Calculated properties

chalcopyrite ZnGeAs2 (I-42d); GGA-PBEsol; cell volume per atom 22.4 Å^3/atom [experiment: volume = 22.40 Å³/atom (diffraction)]
NaCl-type InTe, under uniaxial strain of +1% in the [110] direction; LDA; cell volume per atom 28.2 Å^3/atom [experiment: unstrained InTe (Fm-3m): volume = 29.22 Å³/atom (diffraction)]
AlCo2Mn2Ti2Ge (P-4m2), lattice fixed to that of Ti2Mn2Ir2AlGe; GGA-PBEsol; mean nearest-neighbor separation 2.569 Å; Co-site bond length averaged over the 8 nearest neighbours 2.575 Å
barium tin telluride (BaSn2Te3) (P-3m1); vdW-DF2; theoretical direct band gap 0.797 eV